Experiment gives Cs5P5Se12 (P-4) a = 13.968, c = 7.546 Å (292 K, diffraction). DFT (r2SCAN) predicts that Cs5P5Se12 (space group P-4) has a lattice parameter a of 14.197 Å and a cell parameter along the c axis of 7.638 Å.
Experiment gives Tl2Cd2(SO4)3 (P213) a = 10.374 Å (diffraction). rVV10 gives Tl2Cd2(SO4)3 (space group P213) a lattice parameter a of 10.397 Å.
Experiment gives MnAl2O4 (Fd-3m) a = 8.28 Å (spinel). HSE06+D3 predicts that MnAl2O4 spinel (space group Fd-3m) (remark: D3 may have made this false) has a lattice parameter a of 8.128 Å.
DFT (LDA) predicts that Gd(NO3)(OH)2 (space group P21) has a lattice parameter a of 6.141 Å, a b of 3.656 Å, a cell parameter along the c axis of 7.466 Å and a β of 97.12 °.
Measurements on ZnMn2O4 (I41/amd) find a = 5.722, c = 9.236 Å (diffraction). vdW-DF3-opt2 predicts that spinel zinc manganite has a lattice parameter a of 5.705 Å and a cell parameter along the c axis of 9.253 Å.
Measurements on Sn (Fd-3m) find a = 6.491 Å (cubic (FCC lattice)). DFT (PBEsol) predicts that alpha-Sn (space group Fd-3m) has a lattice parameter a of 6.538 Å.
In experiments on BeSO4 (I-4), a = 4.49, c = 6.9 Å (diffraction). revTPSS predicts that alpha-beryllium sulphate has a lattice parameter a of 4.586 Å and a cell parameter along the c axis of 6.950 Å.
In experiments on Re (P63/mmc), a = 2.76, c = 4.46 Å (hexagonal). HSE06+D3 predicts that hexagonal close-packed rhenium has a lattice parameter a of 2.724 Å and a cell parameter along the c axis of 4.404 Å.
In experiments on MnFe2O4 (Fd-3m), a = 8.511 Å (spinel). r2SCANh predicts that spinel Mn ferrite (space group #227) has a lattice parameter a of 8.478 Å.
Experimentally, RbPb2Br5 (I4/mcm) has a = 8.43, c = 14.5 Å (K3_4). HSE06+D3 predicts that tetragonal RbPb2Br5 (space group #140) has a lattice parameter a of 8.327 Å and a cell parameter along the c axis of 14.252 Å.
In the lab, MoN (P63mc) shows a = 5.725, c = 5.608 Å (hexagonal, N superlattice). AM05 predicts that δ-molybdenum mononitride (space group #186) has a lattice parameter a of 5.671 Å and a cell parameter along the c axis of 5.611 Å.
Experiment gives TmAu3 (Pmmn) a = 5.068, b = 6.03, c = 4.93 Å (diffraction, on the paper's own axes). PBE0 gives orthorhombic TmAu3 (space group #59) a lattice parameter a of 4.977 Å, a b of 6.090 Å and a cell parameter along the c axis of 5.083 Å.
In the lab, Bi2Ge3O9 (P63/m) shows a = 7.006, c = 9.786 Å (diffraction). PBE0 predicts that hexagonal Bi2Ge3O9 (space group #176) has a lattice parameter a of 7.046 Å and a cell parameter along the c axis of 10.002 Å.
r2SCAN+D4 gives β-K3AlF6 (space group I4/m) a lattice parameter a of 13.223 Å and a cell parameter along the c axis of 8.549 Å.
In experiments on MnGeO3 (Pbca), a = 5.477, b = 19.267, c = 9.248 Å (diffraction, on the paper's own axes). optB86b-vdW gives MnGeO3 (space group Pbca) a lattice parameter a of 5.474 Å, a b of 19.380 Å and a cell parameter along the c axis of 9.241 Å.
When ZnO (P63mc) is measured, a = 3.249 Å. PBE0 predicts that wurtzite zinc(II) oxide (space group #186) has a lattice parameter a of 3.248 Å and a cell parameter along the c axis of 5.221 Å.